DFT results

- Sr2NiPd3As4 (space group P-4m2, tetragonal): r²SCAN Bader volume averaged over Sr sites 18.0 Å^3, Bader volume averaged over Ni sites 15.2 Å^3, Bader volume averaged over Pd sites 19.8 Å^3, Bader volume averaged over As sites 21.0 Å^3
- YSc2Mg6 (space group P6/mmm, hexagonal): r²SCAN reflectivity for light of wavelength 450 nm 51 %, reflectivity for light of wavelength 550 nm 63 %, reflectivity for light of wavelength 633 nm 68 %, reflectivity for light of wavelength 650 nm 67 %
- PbAl2(SeO3)4 (space group P1, triclinic): r²SCAN number of 4p electrons per selenium atom in filled states 2.1, DOS-weighted average of E − E_VBM over occupied Se 4p states -4.97 eV, number of 2p electrons per oxygen atom in filled states 4.9, DOS-weighted average of E − E_VBM over occupied O 2p states -2.89 eV
- Cs6H2BrF3 (space group C2/m, monoclinic): HSE computed E_g 4.36 eV
- K4Cu4OCl10 (space group C2/c): HSE computed E_g 3.02 eV
- TiCrFeAl (space group F-43m): r²SCAN electron effective mass for density of states calculations 3.9 m₀, effective density of states in the conduction band at 300 K 1.9e+20 per cm³, energy of the next same-spin conduction band above the lowest conduction band 0.33 eV, exchange splitting between the conduction band minima of the two spin channels 0.39 eV, m_h* 0.72 m₀, valence band DOS mass 0.92 m₀
- La2MgIr3Si4 (space group P-4m2, tetragonal): r²SCAN elastic constant C11 214 GPa, elastic constant C12 96.8 GPa, elastic constant C13 112 GPa, elastic constant C33 214 GPa, elastic constant C44 72.7 GPa, elastic constant C66 35.3 GPa
- Ta3N5 (space group Cmcm): r²SCAN average QTAIM charge of Ta 2.70 e, average QTAIM charge of N -1.62 e
- SrLaAsO (space group Pmc21, orthorhombic): r²SCAN+rVV10 pressure coefficient of the band gap dE_g/dP -2.5 meV/GPa, computed hydrostatic deformation potential of the gap (dE_g/dlnV) 0.13 eV, computed dE_g^dir/d ln V 0.13 eV, incompressibility K 53.3 GPa
- C5H9N2O8Yb (space group C2221, orthorhombic): r²SCAN+rVV10 average volume per atom 9.9 Å³/atom [experiment: volume 10.16 Å³/atom (296 K, diffraction)]
- CaCd2Cl6 (space group R3, rhombohedral): r²SCAN+rVV10 m* of holes parallel to the (001) plane 8.5 m₀, m_h* along c 4.1 m₀
- CaV2O4 (space group P21/m): r²SCAN+U shifted to the HSE06 gap computed offset of the absorption onset above the band gap 0.15 eV, photon energy at which the direct absorption coefficient reaches 10 μm⁻¹ 2.90 eV, direct absorption coefficient at 589 nm 0.00 per μm, ideal solar cell efficiency for a 0.5 μm thick absorber with direct absorption only 6.2 %